With PBEsol+D3, we obtain for cristobalite-type BPO4 in I-4 (+1.5% biaxial strain in the (110) plane) a calculated band gap of 7.5 eV. Calculations on orthorhombic ordered In0.5Al0.5P0.5As0.5 in Pmm2 with GW (G₀W₀@PBEsol) yield a calculated band gap of 1.6 eV. Calculations on infinite-layer CaCuO2 ((100) in-plane biaxial strain of +2%) with r2SCAN yield a calculated band gap of 0.0 eV. In the lab, unstrained CaCuO2 (P4/mmm) shows a band gap of 1.5 eV. Calculations on wurtzite boron phosphide with GW (G₀W₀@PBEsol) yield a calculated band gap of 1.6 eV. When BP (F-43m) is measured, the band gap is 2.0 eV (298 K). Calculations on trigonal C3HfTa2 in P-3m1 with PBEsol yield a calculated band gap of 0.0 eV. Calculations on trigonal AlAsIn2P2 in P3m1 (constrained to the Ga2AlP2As lattice) with r2SCAN+rVV10 yield a calculated band gap of 1.5 eV. Calculations on defect chalcopyrite cadmium thiogallate (at 1.5 GPa) with PBEsol yield a calculated band gap of 2.2 eV. Experiment gives CdGa2S4 (I-4) at ambient pressure a band gap of 3.44 eV. Calculations on trigonal Al2Ge2La in P-3m1 (uniaxially strained by +1% along [0001]) with PBEsol yield a calculated band gap of 0.0 eV. In experiments on unstrained Al2Ge2La (P-3m1), the band gap is 0 eV (a metal, no gap). With PBE, we obtain for tetragonal ordered Ge0.75Si0.25 in P-4m2 ((001) in-plane biaxial strain of -3%) a calculated band gap of 0.2 eV. Calculations on trigonal ordered GaAs0.75Sb0.25 in P3m1 (constrained to the Al4As3Sb lattice) with PBEsol yield a calculated band gap of 0.0 eV. Measurements on GaAs0.75Sb0.25 (alloy, F-43m) find a band gap of 1.08 eV (film, 300 K, photoemission). Calculations on rutile magnesium fluoride in P4_2/mnm (at 3 GPa) with HSE06 yield a calculated band gap of 9.6 eV. In experiments on MgF2 (P42/mnm) at ambient pressure, the band gap is 12.4 eV (reflectance). With PBEsol, we obtain for cubic ordered Cs0.25Li0.75F in Pm-3m a calculated band gap of 3.3 eV. With PBEsol, we obtain for rock-salt barium sulfide in Fm-3m ((001) in-plane biaxial strain of -1%) a calculated band gap of 1.9 eV. Experiment gives unstrained BaS (rock salt, Fm-3m) a band gap of 3.8 eV. Calculations on cubic CaMg3O4 in Pm-3m with PBEsol yield a calculated band gap of 3.5 eV. With HSE06, we obtain for marcasite iron(II) disulfide in Pnnm a calculated band gap of 2.1 eV. Calculations on BeTe in F-43m (at 1 GPa) with GLLB-SC yield a calculated band gap of 3.0 eV. In experiments on BeTe (zinc blende, F-43m) at ambient pressure, the band gap is 2.8 eV (300 K, indirect, optical reflection). With r2SCAN, we obtain for D022 vanadium trialuminide (uniaxially strained by +4.5% along [110]) a calculated band gap of 0.0 eV. With LDA, we obtain for NiOsAl2 in P4/mmm a calculated band gap of 0.0 eV. Calculations on cadmium telluride (CdTe) (at 4 GPa) with PBEsol yield a calculated band gap of 0.9 eV. Experiment gives CdTe (F-43m) at ambient pressure a band gap of 1.5 eV (bulk). Calculations on rhombohedral AlBN2 in R3m ((11-20) in-plane biaxial strain of -2%) with PBEsol yield a calculated band gap of 2.9 eV. With vdW-DF, we obtain for BaPbF4 in P4/mmm a calculated band gap of 4.2 eV. Calculations on rhombohedral germanium telluride ((0001) in-plane biaxial strain of +2%) with PBEsol yield a calculated band gap of 0.4 eV. Measurements on unstrained GeTe (R3m) find an optical gap of 0.8 eV (crystalline, approximate absorption edge, probably Burstein-shifted above the true gap). Calculations on tetragonal C2SiTa in P-4m2 with rSCAN yield a calculated band gap of 0.0 eV. With PBEsol, we obtain for Cs2NaSbCl6 double perovskite in Fm-3m a calculated band gap of 3.0 eV. Calculations on B3P2N in Imm2 with mBJ yield a calculated band gap of 1.5 eV. Calculations on hexagonal lithium phosphide in P6_3/mmc ((0001) in-plane biaxial strain of -1%) with PBE0 yield a calculated band gap of 1.9 eV. Calculations on HfNiGe in F-43m (-2.4% biaxial strain in the (001) plane) with GW (G₀W₀@PBEsol) yield a calculated band gap of 1.0 eV. Calculations on tetragonal beryllium oxide (BeO) in P4_2/mnm (sheared by +2.25% between the [100] and [001] axes) with HSE06 yield a calculated band gap of 9.1 eV. In experiments on unstrained BeO (P63mc), the band gap is 10.6 eV. Calculations on CaF2-type Ga2Pt (constrained to the PtAl2 lattice) with LAK yield a calculated band gap of 0.0 eV. Measurements on unstrained Ga2Pt (CaF2 type, Fm-3m) find a band gap of 0 eV (a metal, no gap). With GW (G₀W₀@PBE), we obtain for rock-salt LiCl in Fm-3m (at 6 GPa) a calculated band gap of 9.6 eV. In experiments on LiCl (rock-salt, Fm-3m) at ambient pressure, the band gap is 9.5 eV (approximate). With HSEsol, we obtain for BeH2 in P42/mnm a calculated band gap of 4.4 eV. Calculations on fluorite-type strontium fluoride with PW91 yield a calculated band gap of 7.1 eV.